Calculated properties

Experiment gives FeAlO3 (Pna21) at ambient pressure a volume of 9.85 Å³/atom (298 K, diffraction). r2SCAN meta-GGA predicts that FeAlO3 (R32) (at 4 GPa) has a V/N of 9 Å³/atom.

As measured, CoSO4 (Cmcm) has an ordered moment of 3.3 μB (α, for Co, 4.2 K). RPBE gives alpha-CoSO4 a highest spin magnetic moment among all atomic sites of 2.576 Bohr magnetons.

PET-OMAD-S (machine-learned potential) gives Cd2TiSnO6 (R3) (+1% biaxial strain in the (0001) plane) a strain energy per atom of 2.309 meV per atom and an average in-plane stress (tensile positive) of 2.956 GPa.

HSE06 hybrid DFT gives ordered Hf0.5Zr0.25Ti0.25O2 (Pm) a calculated Eg (direct) of 4.644 eV.